Simulation summary

1. Ga3P2Sb (Imm2): PBE bulk modulus 63 GPa
2. AlGa2LuO6 (R3): PBE bulk modulus 176 GPa
3. Mg3Sc3Tl2 (Amm2): MACE-MPA-0 (machine-learned potential) bulk modulus 45 GPa
4. CCr2N2Ta (Amm2): MACE-MPA-0 (machine-learned potential) bulk modulus 260 GPa
5. C5HfNb4 (R-3m): PET-OMat-S (machine-learned potential) bulk modulus 270 GPa
6. Mo2Nb2O11 (R-3m): PBE+D3(BJ) bulk modulus 48 GPa
7. NZr (P63/mmc): PBEsol bulk modulus 265 GPa; vs measured: NZr (Fm-3m): bulk modulus 248 GPa
8. C6NbSi5 (P3m1): GFN1-xTB (tight binding) bulk modulus 182 GPa
9. LiO5TiW (Amm2): CHGNet 0.3.0 (machine-learned potential) bulk modulus 81 GPa
10. Ge4SSe4Sn (C2/m): PET-OMAD-S (machine-learned potential) bulk modulus 58 GPa
11. rock-salt MgTe: PBEsol bulk modulus 50 GPa
12. Al: PBE bulk modulus 79 GPa; vs measured: bulk modulus 75 GPa (pure, soft)
13. cubic CaO3Ti: PBE bulk modulus 177 GPa; vs measured: CaO3Ti (perovskite, Pnma): bulk modulus 177 GPa (isotropic aggregate)
14. GeMg2O6Ti (R3): MACE-MPA-0 (machine-learned potential) bulk modulus 158 GPa
15. Cd4SeTe7Zn4 (P3m1): Stillinger-Weber (force field) bulk modulus 51 GPa
16. HfNiRu2Si4 (Pm): PET-OMat-S (machine-learned potential) bulk modulus 160 GPa